r2SCAN + SOC gives ordered W$_{0.5}$Mo$_{0.5}$O$_{3}$ (Amm2) a bandgap (r2SCAN, SOC included) of 1.79 eV.

r2SCAN + SOC gives NH4In(C2O4)2·2H2O (P6222) a bandgap (r2SCAN, SOC included) of 4.03 eV.

r2SCAN + SOC gives Sr(NO$_{2}$)$_{2}$·H$_{2}$O (P2$_{1}$) a bandgap (r2SCAN, SOC included) of 2.73 eV.

r2SCAN + SOC predicts that CdAlSbS (R3m) has a bandgap (r2SCAN, SOC included) of 0.49 eV.

r2SCAN + SOC gives CuIn$_{5}$S$_{8}$ (P$\bar{4}$2m) a bandgap (r2SCAN, SOC included) of 0.69 eV. As measured, CuIn5S8 (alloy, Fd-3m) has a band gap of 1.35 eV (0 K, intrinsic resistivity and Hall effect).

r2SCAN + SOC gives ordered MoSe$_{1.5}$S$_{0.5}$ (P$\bar{6}$m2) a bandgap (r2SCAN, SOC included) of 0.42 eV.

r2SCAN + SOC predicts that ordered CsI$_{0.2}$Br$_{0.8}$ (Immm) has a bandgap (r2SCAN, SOC included) of 4.32 eV.

r2SCAN + SOC gives RbZrCl5 (C2/c) a bandgap (r2SCAN, SOC included) of 3.30 eV.

r2SCAN + SOC gives MgH$_{2}$ (Pbca) a bandgap (r2SCAN, SOC included) of 2.58 eV.

r2SCAN + SOC predicts that HgHfSe$_{2}$ (R$\bar{3}$m) has a bandgap (r2SCAN, SOC included) of 0.59 eV.

r2SCAN + SOC predicts that KBa2P5 (Cmc21) has a bandgap (r2SCAN, SOC included) of 0.72 eV.

r2SCAN + SOC gives CaSn(SO$_{4}$)$_{3}$ (R3c) a bandgap (r2SCAN, SOC included) of 3.53 eV.

r2SCAN + SOC predicts that Ag3SF (P21/c) has a bandgap (r2SCAN, SOC included) of 0.41 eV.

r2SCAN + SOC predicts that cubic perovskite RbPbCl$_{3}$ (Pm$\bar{3}$m) has a bandgap (r2SCAN, SOC included) of 1.05 eV.

r2SCAN + SOC gives SnAs$_{2}$O$_{7}$ (P2$_{1}$/c) a bandgap (r2SCAN, SOC included) of 3.59 eV.

r2SCAN + SOC predicts that LiMgBr3 (C2/m) has a bandgap (r2SCAN, SOC included) of 5.06 eV.